| formula | symmetry | experiment | functional | formation enthalpy [eV/atom] |
|---|---|---|---|---|
| tetragonal Hg2Pt | P4/mmm | formation enthalpy -5.5 kcal/mol | revPBE | 0.06 |
| orthorhombic VCu2RbS4 | Ama2 | - | r2SCAN+D4 | -0.97 |
| monoclinic BiCsGeS4 | P2_1/c | - | r2SCAN+D3 | -0.79 |
| hexagonal LaBr3 | - | formation enthalpy -904.3 kJ/mol, or -2.343 eV/atom (298.15 K, quoted from Cordfunke and Konings' critical assessment) | MS2 | -2.12 |
| monoclinic Rb2CO3 | P2_1/c | formation enthalpy -1133 kJ/mol (298 K) | BEEF-vdW, with its ensemble's spread | -1.78 |
| hexagonal Cs2W3O12Te | P6_3 | - | r2SCAN+D3 | -2.20 |
| full-Heusler SnHfNi2 | - | - | optB86b-vdW | -0.51 |
| orthorhombic BiO4I | Pca2_1 | - | revPBE | -0.57 |
| AlN | F-43m | AlN (wurtzite, P63mc): formation enthalpy -318.4 kJ/mol (300 K) | HSE06+D3 | -1.57 |
| zinc blende GaP | - | formation enthalpy -103.2 kJ/mol (298 K, tin solution calorimetry) | revPBE+D3 | -0.39 |
| Ru2VGe | Fm-3m | - | rev-vdW-DF2 | -0.33 |
| Fe3Al2Si4 | Cmcm | - | DFT (PBE) | -0.43 |
| LaOBr | P4/nmm | - | r2SCAN+D4 | -3.33 |
| orthorhombic CrB | Cmcm | formation enthalpy -75.31 kJ/mol (298 K) | rVV10 | -0.47 |
| Na7Co2O6 | C2/c | - | revPBE+D3 | -1.28 |
| monoclinic Ga3CuK2Se6 | C2/c | - | vdW-DF2 | -0.83 |